Benchmark for chalcopyrite AgInS2 (I-42d)

Lattice constant c: calculated: HSEsol 11.23 Å; HSE06+D3 11.17 Å; vdW-DF2 11.72 Å; MS2 11.34 Å; PBEsol 11.34 Å; PBE0 11.34 Å; optB88-vdW 11.41 Å; HSE06 11.35 Å; r²SCAN+D4 11.27 Å; LDA 11.25 Å; PBE 11.5 Å; r²SCAN0 11.27 Å; r²SCAN 11.33 Å; r²SCAN+D3 11.25 Å | lab: 11.16 Å (experiment); 11.19 Å (chalcopyrite, L.T., 298 K); 11.2 Å (chalcopyrite)
Debye temperature: calculated: PET-MAD-S 1.6 (machine-learned potential) 170.8 K; r²SCAN+D3(BJ) 195.9 K; WC 198.3 K; PET-OMAD-S (machine-learned potential) 204.6 K; BEEF-vdW 198 K; r²SCAN 203 K; PBE 210.8 K; PBEsol 210.9 K | lab: 201 K (chalcopyrite)
Lattice constant a: calculated: B3LYP 6.029 Å; r²SCAN 5.894 Å; revPBE+D3 5.857 Å; PBE 5.926 Å; LDA 5.727 Å; HSEsol 5.83 Å; LAK 6.03 Å; r²SCAN+rVV10 5.867 Å; r²SCAN0 5.899 Å; HSE06 5.915 Å; PBEsol 5.801 Å; rev-vdW-DF2 5.892 Å; optB86b-vdW 5.885 Å; PBE0 5.911 Å | lab: 5.828 Å (chalcopyrite, 298 K, low-temperature form); 5.879 Å (single crystal, powder X-ray diffraction); 5.82 Å (chalcopyrite, 300 K)
Bulk modulus: calculated: PET-OMAD-S (machine-learned potential) 60.61 GPa; PET-MAD-S 1.6 (machine-learned potential) 54.47 GPa; HSE06 56 GPa; r²SCAN 59 GPa; r²SCAN+D3(BJ) 62.02 GPa; PBEsol 63.1 GPa; r²SCAN+rVV10 62 GPa; WC 65.51 GPa; BEEF-vdW 46.95 GPa; PBE 52.29 GPa | lab: 54.1 GPa (chalcopyrite)
Density: calculated: HSEsol 4.99 g/cm³; r²SCAN 4.84 g/cm³; r²SCANh 4.85 g/cm³; PBE0 4.81 g/cm³; PBE 4.72 g/cm³; HSE06+D3 5.02 g/cm³; HSE06 4.8 g/cm³; PBEsol 4.993 g/cm³; r²SCAN+rVV10 4.91 g/cm³ | lab: 5 g/cm³ (chalcopyrite, X-ray); 4.97 g/cm³ (chalcopyrite); 4.92 g/cm³ (laforetite)
Melting point: calculated: r²SCAN 1204 K | lab: 1150 K (chalcopyrite)